DFT results

When TaWC (P4/nmm) is calculated with r2SCAN meta-GGA, the cell volume per atom is 13.0 A^3/atom.

We ran r2SCAN+rVV10 on Ta2MoTe2S4 (R-3m) and found that its cell volume per atom is 21.3 A^3/atom.

In experiments on Ca3SnO (Pm-3m), the volume is 22.59 Å³/atom (diffraction). When Ca3SnO (P63/mmc) is calculated with HSE06 hybrid DFT, the cell volume per atom is 23.3 A^3/atom.

We ran r2SCAN meta-GGA on Y3Ni7B2 (Cmmm) and found that its cell volume per atom is 13.5 A^3/atom.

We ran r2SCAN meta-GGA on Sr2CoAlO6 (Fm-3m) and found that its cell volume per atom is 10.7 A^3/atom.

We ran r2SCAN0 on ScNb3O6 (P6322) and found that its cell volume per atom is 11.7 A^3/atom.

We ran r2SCAN+rVV10 on K5SbH3I (P4mm) and found that its cell volume per atom is 29.6 A^3/atom.

When AgAuPbSn4Bi (I-4) is calculated with DFT (PBEsol), the cell volume per atom is 26.2 A^3/atom.

We ran r2SCAN+U on Mn2Sc3AlO8 (P4332) and found that its cell volume per atom is 11.7 A^3/atom.

Experimentally, FeCo (Pm-3m) has a volume of 11.66 Å³/atom (diffraction). When CsCl-type FeCo is calculated with BEEF-vdW, the cell volume per atom is 11.7 A^3/atom.

When ZnSc5GaAl4O16 (C2/m) is calculated with r2SCAN meta-GGA, the cell volume per atom is 10.5 A^3/atom.

When HgGa4As4Se (R3m) is calculated with r2SCAN+rVV10, the cell volume per atom is 23.6 A^3/atom.

When BaSi2 (Pnma) is measured, the volume is 29.03 Å³/atom (diffraction). We ran r2SCAN meta-GGA on orthorhombic BaSi2 (Pnma) and found that its cell volume per atom is 29.4 A^3/atom.

We ran r2SCAN+U on La2ZnNiO6 (P21/c) and found that its cell volume per atom is 11.5 A^3/atom.

We ran r2SCAN meta-GGA on Cr8AlGe2C4 (P-6m2) and found that its cell volume per atom is 11.7 A^3/atom.

When Li5Mo7Si4N18 (P3m1) is calculated with DFT (PBEsol), the cell volume per atom is 9.9 A^3/atom.

We ran DFT-LDA on Pt4In3Ge4 (R-3m) and found that its cell volume per atom is 18.6 A^3/atom.

When IrV3O9 (P63/mmc) is calculated with r2SCAN+U, the cell volume per atom is 19.7 A^3/atom.

When K2Pt3Ge4 (I4/mmm) is calculated with r2SCAN+rVV10, the cell volume per atom is 21.9 A^3/atom.

We ran r2SCAN meta-GGA on Mn4Po3Se (I-42m) and found that its cell volume per atom is 31.8 A^3/atom.

We ran r2SCAN meta-GGA on Hf15NbGe16 (Cm) and found that its cell volume per atom is 18.1 A^3/atom.

We ran r2SCAN+rVV10 on Cu2HgSiSe3S (Cm) and found that its cell volume per atom is 21.3 A^3/atom.

We ran r2SCAN meta-GGA on Sr4Be4Ge19 (I-43m) and found that its cell volume per atom is 20.5 A^3/atom.

When La2Hg5Sn3 (Cmmm) is calculated with r2SCAN meta-GGA, the cell volume per atom is 26.3 A^3/atom.

We ran r2SCAN+D4 on B4As4S7 (P-1) and found that its cell volume per atom is 20.2 A^3/atom.

When Sr4Ag7S8 (P3m1) is calculated with r2SCAN meta-GGA, the cell volume per atom is 23.1 A^3/atom.

In the lab, BaRuO3 (R-3m) shows a volume of 13.78 Å³/atom (diffraction). When 6H-BaRuO3 (P63/mmc) is calculated with r2SCAN meta-GGA, the cell volume per atom is 13.4 A^3/atom.

When In32Sb2Te15S31 (Cm) is calculated with HSEsol, the cell volume per atom is 31.7 A^3/atom.

We ran r2SCAN meta-GGA on ZrOSe (P4/nmm) and found that its cell volume per atom is 15.0 A^3/atom.

We ran HSE06+D3 on Ru5Os3PdPt (R-3m) and found that its cell volume per atom is 13.3 A^3/atom.

When AlMo3Si2ON8H3 (Cm) is calculated with r2SCAN+D4, the cell volume per atom is 9.6 A^3/atom.

We ran r2SCAN meta-GGA on Ti2FeCo3GaGe (P4/nmm) and found that its cell volume per atom is 12.2 A^3/atom.